Computed values

RbAgCl2 (P-3m1) by SevenNet-l3i5 (machine-learned potential) (remark: without LO-TO splitting) -> highest zone-center phonon 172 cm-1
B1 PbTe, +1% [001] uniaxial strain by PBE (remark: without LO-TO splitting) -> highest zone-center phonon 26 cm-1 [measured: unstrained PbTe (Fm-3m): highest zone-centre phonon 31.69 cm⁻¹ (300 K, zone-centre TO phonon)]
smithsonite (ZnCO3) (R-3c) by PBE (remark: without LO-TO splitting) -> highest zone-center phonon 1370 cm-1 [measured: highest zone-centre phonon 1408 cm⁻¹ (powder, Raman)]
gallium aluminum nitride GaAl3N4 (P3m1), under biaxial strain of -1.5% in the (0001) plane, other dimensions fixed by PBEsol (remark: without LO-TO splitting) -> highest zone-center phonon 832 cm-1
tin oxide SnO2 (Pbcn), using the TiO2 cell parameters by r2SCAN (remark: without LO-TO splitting) -> highest zone-center phonon 903 cm-1 [measured: unstrained SnO2 (rutile, P42/mnm): highest zone-centre phonon 782 cm⁻¹ (single crystal, B2g)]
cadmium zinc oxide CdZn3O4 (P-43m) by LDA (remark: without LO-TO splitting) -> highest zone-center phonon 540 cm-1
Mg3Sb2 (P-3m1) by PBEsol (remark: without LO-TO splitting) -> highest zone-center phonon 246 cm-1
Ta2As3P (Cm) by PBEsol (remark: without LO-TO splitting) -> highest zone-center phonon 347 cm-1
Pd2AgLi (Fm-3m) by PET-OMat-S (machine-learned potential) (remark: without LO-TO splitting) -> highest zone-center phonon 312 cm-1
In7BAs8 (Pmm2) by PET-OMAD-S (machine-learned potential) (remark: without LO-TO splitting) -> highest zone-center phonon 535 cm-1
AlIn4P3Sb2 (R3m) by PET-MAD-S 1.6 (machine-learned potential) (remark: without LO-TO splitting) -> highest zone-center phonon 354 cm-1
tungsten molybdenum sulfide WMoS4 (P-6m2) by LDA+SOC (remark: without LO-TO splitting) -> highest zone-center phonon 473 cm-1
B6P (R-3m), at 6 GPa by LDA (remark: without LO-TO splitting) -> highest zone-center phonon 1105 cm-1
BaTiO3 (Amm2), +3% uniaxial strain along [010], other dimensions held by PET-OMat-S (machine-learned potential) (remark: without LO-TO splitting) -> highest zone-center phonon 566 cm-1 [measured: unstrained BaTiO3 (Amm2): highest zone-centre phonon 532 cm⁻¹ (Raman scattering)]
gallium yttrium nitride GaY2N3 (P3m1) by MACE-MPA-0 (machine-learned potential) (remark: without LO-TO splitting) -> highest zone-center phonon 547 cm-1
vanadium cobalt silicide VCoSi (F-43m), +3% [001] uniaxial strain by AM05 (remark: without LO-TO splitting) -> highest zone-center phonon 382 cm-1
intermetallic NbW (Cmmm), using the VW cell parameters by SevenNet-l3i5 (machine-learned potential) (remark: without LO-TO splitting) -> highest zone-center phonon 245 cm-1
CuPt-ordered In2PAs (R3m), +2% biaxial strain in the (0001) plane by MACE-MPA-0 (machine-learned potential) (remark: without LO-TO splitting) -> highest zone-center phonon 285 cm-1
aluminum nitride AlN (Fm-3m), under biaxial strain of +1.6% in the (111) plane, other dimensions fixed by r2SCAN (remark: without LO-TO splitting) -> highest zone-center phonon 437 cm-1 [measured: AlN (F-43m): highest zone-centre phonon 646 cm⁻¹ (film, infrared spectroscopic ellipsometry)]
LaHg2 (P6/mmm) by PET-OMat-S (machine-learned potential) (remark: without LO-TO splitting) -> highest zone-center phonon 109 cm-1
VN (P63/mmc) by GFN1-xTB (tight binding) (remark: without LO-TO splitting) -> highest zone-center phonon 455 cm-1
BaSrSnTiO6 (Pmmm) by SevenNet-0 (machine-learned potential) (remark: without LO-TO splitting) -> highest zone-center phonon 722 cm-1
LiC (Immm), +3% biaxial strain in the (001) plane by PBE+D3(BJ) (remark: without LO-TO splitting) -> highest zone-center phonon 1848 cm-1 [measured: unstrained LiC (Immm): highest zone-centre phonon 1872 cm⁻¹ (powder, Raman at room temperature)]
intermetallic RuCuAl2 (Cmmm) by SevenNet-l3i5 (machine-learned potential) (remark: without LO-TO splitting) -> highest zone-center phonon 387 cm-1